DFT results

rev-vdW-DF2 predicts that tetradymite (Bi2Te2S) in R-3m (+3.6% shear strain between [11-20] and [0001]) has a theoretical band gap of 0.24 eV. Measurements on unstrained Bi2Te2S (R-3m) find a band gap of 0.22 eV (polycrystal, from the Seebeck coefficient against temperature). HSE06+D3(BJ) gives ZrMoS4 in Cm a theoretical band gap of 0.00 eV. HSE06 predicts that Pd3Ag in I4/mmm has a theoretical band gap of 0.00 eV. r2SCANh predicts that Al3As2In2Sb3 in R3m (-1.5% isotropic strain within the (0001) plane) has a theoretical band gap of 1.14 eV. M05-2X predicts that Cd5PbSe6 in R3 has a theoretical band gap of 3.43 eV. TM predicts that Ga5N2P2As in R3m has a theoretical band gap of 0.00 eV. optB86b-vdW predicts that Ge3S2Se2Sn3Te2 in Cm has a theoretical band gap of 0.17 eV. HSE06 predicts that CoPt2 in C2/m has a theoretical band gap of 0.00 eV. LDA gives Ga2Sr in I4_1/amd a theoretical band gap of 0.00 eV. HSE06+D3(BJ) predicts that AgC4N4Pt in Cmcm (with the lattice vectors of NiAgC4N4) has a theoretical band gap of 0.00 eV. SCAN+rVV10 predicts that SbScSnTe4 in R3m (+1% uniaxial deformation along [0001]) has a theoretical band gap of 0.44 eV. LDA predicts that RbAuC2 in P4/mmm has a theoretical band gap of 1.73 eV. optB88-vdW gives HfS2Se2Sn in P3m1 a theoretical band gap of 0.66 eV. HSE06 predicts that SrHfF6 in R-3m has a theoretical band gap of 9.03 eV. HSE06 predicts that GeSc2Te in P6_3/mmc (+1.2% uniaxial deformation along [11-20]) has a theoretical band gap of 0.00 eV. PBEsol predicts that Sr2ScNbO6 in R-3 has a theoretical band gap of 3.09 eV.